Simulation summary

crystal & space group & system & method & remark & result & experiment \\
\hline
KLiCrO4 & I-4 & (100) surface, 8.3 Å film & HSE12s & - & ionization potential 8.1 eV & - \\
M-type LuTaO4 & - & point defect P_O (3-fold site), sublattice concentration 1/16 & DFT-LDA & doubtful: it includes the strain energy of another functional's geometry & substitution energy 8.2 eV & - \\
SrPbSe2 & R-3m, #166 & neutral point defect O_i, supercell size: 28 atoms, reference: pure elements & HSE06 hybrid DFT & doubtful: it includes the strain energy of another functional's geometry & formation energy -0.8 eV & - \\
RaAgSF & P4/nmm, #129 & - & DFT (PBEsol) & - & elastic constant C13 46.47 GPa; elastic constant C33 74.91 GPa; elastic constant C44 32.55 GPa; Poisson's ratio (Hill average) 0.308; longitudinal speed of sound in a polycrystal 3.528 km/s; transverse speed of sound in a polycrystal 1.858 km/s & - \\
MgTl2Cl4 & C2/m, #12 & point defect O_Cl (2-fold site), with 8.33% oxygen & OFR2 & - & net spin moment of the cell 1 μB; largest spin moment on one atom 0.278 μB & - \\
Na2IrF6 & P-31m, #162 & neutral point defect Ir_i, cell size N_atoms = 27 & DFT-LDA & - & net spin moment of the cell 0.000 μB; largest spin moment on one atom 0.000 μB & - \\
Ni3GaTe2 & P63/mmc, #194 & two-dimensional (2D) nanosheet, 2-layer & r2SCAN+D3(BJ) & - & density of states within about 0.2 eV of the Fermi level 0.586 states/eV per atom & - \\
RbIO3 & Pmn21, #31 & - & MS1 & - & calculated smallest direct gap 3.190 eV & RbIO3 (R3m): optical gap 4.0 eV (at an unstated temperature) \\
Sc4GeCBi & P21/m, #11 & neutral point defect V_C, cell size N_atoms = 28 & HSE06 hybrid DFT & - & density of states within about 0.4 eV of the Fermi level 0.578 states/eV per atom & - \\
NaBiZr2O6 & R3, #146 & point defect Sn_Bi, sublattice concentration 1/4 & DFT-LDA & doubtful & calculated widest gap near the Fermi level 1.518 eV & - \\
2H-CuAlO2 & P63/mmc & (10-10) surface, 9.9 Å film & r2SCAN meta-GGA & - & surface energy 1.1 J/m2 & - \\
TaRu5Si4 & - & slab model of the (101) surface, ≈9-Å-thick layer with the outermost Ru substituted by Mo, indices in the ordered crystal's lattice basis & HSE06 hybrid DFT & - & work function 4.5 eV & - \\
Mn3Sn & Fm-3m, #225 & - & r2SCAN meta-GGA & not the ground state & volume 16 Å³/atom & Mn3Sn (P63/mmc): volume 15.77 Å³/atom (diffraction) \\
AgCuAl2Te4 & I-42m, #121 & - & r2SCAN meta-GGA & - & volume 29 Å³/atom & - \\
Ca2Ir3ZnGa4 & P-4m2, #115 & point defect Cd_Ga (site 2 of 3), sublattice concentration 1/16 & DFT (PBEsol) & - & density of states within about 0.4 eV of the Fermi level 0.446 states/eV per atom & - \\
Ni2Sn3 & R-3c & (10-11) surface, 10.5 Å film & HSE06 hybrid DFT & doubtful: it includes the strain energy of another functional's geometry & surface energy 1.0 J/m2 & - \\